Simulation summary

compound  symmetry  system  functional  remark  result  lab value
trigonal SbBN2  P-3m1  -  LDA  without LO-TO splitting  ω_max(Γ) 747 1/cm  -
Ta3Nb5N8  P3m1  +1.5% uniaxial strain along [0001]  r²SCAN  -  lattice parameter a 2.941 angstrom; c 23.40 angstrom; D_calc 10.61 g/cm^3; average nearest-neighbor distance ⟨d_NN⟩ 2.237 angstrom; minimum distance from N to its nearest neighbors 2.232 angstrom; maximum first-shell N–neighbour separation r_max 2.250 angstrom  -
monoclinic AlGa3NAs3  Pm  -  SevenNet-0 (machine-learned potential)  -  enthalpy of formation -0.28 eV atom⁻¹  -
orthorhombic ordered In0.5Ga0.5Sb  Pmmn  under an applied pressure of 6 GPa  GGA-PBEsol  -  V/N 23.3 Å3/atom  -
rhombohedral Ta-Ni-Al compound Ta3Ni8Al  R3m  -  GGA-PBEsol  -  D_calc 11.72 g/cm^3; average nearest-neighbor distance ⟨d_NN⟩ 2.474 angstrom; lattice parameter a 4.705 angstrom; c 23.04 angstrom; avg. NN distance at the Ni site (6 neighbors) 2.352 angstrom  -
MoReTe4  P-6m2  -  GGA-PBEsol  doubtful: it includes the strain energy of another functional's geometry  enthalpy of formation -0.05 eV atom⁻¹  -
α-Co  P63/mmc  -  AM05  -  V/N 10.3 Å3/atom  volume 11.08 Å³/atom (diffraction)
trigonal copper nickel selenide CuNiSe2  P3m1  -1% biaxial strain parallel to (0001)  r²SCAN  -  perpendicular strain ε_⊥ along the (0001) normal 0.817 %  -